Computed values

| crystal | space group | method | V/N [Å^3/atom] | experiment |
|---|---|---|---|---|
| pyrite-type germanium oxide | - | r2SCAN | 8.6 | GeO2 (P42/mnm): volume = 9.26 Å³/atom (diffraction) |
| PrCoGe2 | Cmcm | r2SCAN | 18.8 | - |
| Ag6CuF12 | R-3 | r2SCAN | 14.2 | - |
| orthorhombic Pd₂Te | Pnma | r²SCAN+rVV10 | 18.8 | - |
| trigonal Hf₂ZrC₃ | P-3m1 | r2SCAN | 12.7 | - |
| tetragonal SbCl₃F₂ (antimony trichloride difluoride) | I-4 | r²SCAN+D4 | 24.4 | volume = 25.94 Å³/atom (diffraction) |
| rhombohedral NaY₂F₇ | R-3m | r2SCAN | 14.1 | - |
| Al2S3 | I41/amd | HSE06 | 18.5 | - |
| Fe6CoGe | R-3m | r2SCAN | 11.8 | - |
| monoclinic Sr₃MgPd | Cm | r2SCAN | 38.8 | - |
| monoclinic Cu₂ZnSiSeS₃ | Cm | HSE06 | 19.0 | - |
| cubic Sr₃BiN | Pm-3m | r²SCAN+rVV10 | 28.1 | - |
| Fe8N | I4/mmm | r2SCAN | 11.2 | - |
| Bi3PTe2 | C2/c | r²SCAN+rVV10 | 30.1 | - |
| orthorhombic Li₂Ga₂GeS₆ | Fdd2 | r²SCAN+rVV10 | 21.4 | - |
| orthorhombic LaZn₃As₃ | Pnma | r2SCAN | 21.4 | volume = 21.41 Å³/atom (296 K, diffraction) |
| tetragonal Ti₂Tc₃ | I4/mmm | r2SCAN | 14.7 | - |
| hexagonal Zr₂InN | P6₃/mmc | r2SCAN | 17.5 | - |
| Sr2CrO3Cl | P4/nmm | r²SCAN+U | 15.6 | - |
| orthorhombic Ga₅P₃Se₃ | Pmm2 | r²SCAN+rVV10 | 22.1 | - |
| hexagonal CsHgTl₄ | P-6m2 | r2SCAN | 35.1 | - |
| triclinic Li₅Mn₆O₁₂ | P1 | r²SCAN+U | 9.6 | - |
| tetragonal Zn₂GeTe₄ | I-42m | r²SCAN+rVV10 | 30.2 | - |
| Cr3MnAl2 | P4mm | r2SCAN | 13.7 | - |
| monoclinic GaAl₃N₄ | Pm | HSE06 | 10.6 | - |
| orthorhombic CsLuCdTe₃ | Cmcm | r²SCAN+rVV10 | 36.1 | volume = 36.40 Å³/atom (293 K, diffraction) |
| rhombohedral Sc₃ZrO | R3m | r2SCAN | 18.9 | - |
| orthorhombic Ag₂SiTe₂Se | Cmc2₁ | HSE06+D3 | 26.9 | - |
| ScZrAs2 | R-3m | r2SCAN | 20.3 | - |
| monoclinic Ca₄YO(BO₃)₃ (yttrium calcium oxoborate) | Cm | r²SCAN+rVV10 | 12.2 | - |
| monoclinic Cr₅S₈ | C2/m | r2SCAN | 17.4 | - |
| tetragonal ScHf₂Sb | P4₂/mmc | PBEsol | 21.1 | - |